DFT results

DFT-PBEsol run on alpha-cristobalite GeO2, +1% strain applied along the [110] axis finished: lowest optical phonon frequency at Γ (imaginary shown as negative) = 68.43 cm-1, one-third of the trace of the high-frequency dielectric tensor = 2.950, directionally averaged long-wavelength refractive index = 1.718 [expt.: unstrained GeO2 (P42/mnm): electronic permittivity = 4.4 (along c); unstrained GeO2 (quartz, P3121): refractive index = 1.735]
GFN1-xTB (tight binding) run on SiSn [Pmma] finished: lowest optical phonon frequency at Γ (imaginary shown as negative) = 14.14 cm-1
GFN1-xTB (tight binding) run on Si2GeSn [Pm] finished: lowest optical phonon frequency at Γ (imaginary shown as negative) = 39.22 cm-1
Tersoff (force field) run on wurtzite SiGe [P6_3mc], -1.6% biaxial strain parallel to (0001) finished: lowest optical phonon frequency at Γ (imaginary shown as negative) = 130.0 cm-1
DFT-PBE run on InSc2AlN4 [P2/m] finished: lowest optical phonon frequency at Γ (imaginary shown as negative) = 132.2 cm-1, one-third of the trace of the high-frequency dielectric tensor = 8.517, directionally averaged long-wavelength refractive index = 2.918
MACE-MPA-0 (machine-learned potential) run on Ge2SSe [R-3m] finished: lowest optical phonon frequency at Γ (imaginary shown as negative) = -58.81 cm-1
SevenNet-l3i5 (machine-learned potential) run on SnPbSi6 [P-42m] finished: lowest optical phonon frequency at Γ (imaginary shown as negative) = 65.17 cm-1
DFT-PBEsol run on Cd2GeSiO6 [R3], +1.6% strain applied along the [0001] axis finished: lowest optical phonon frequency at Γ (imaginary shown as negative) = 108.0 cm-1, one-third of the trace of the high-frequency dielectric tensor = 4.493, directionally averaged long-wavelength refractive index = 2.120, birefringence Δn (ne − no) = 0.080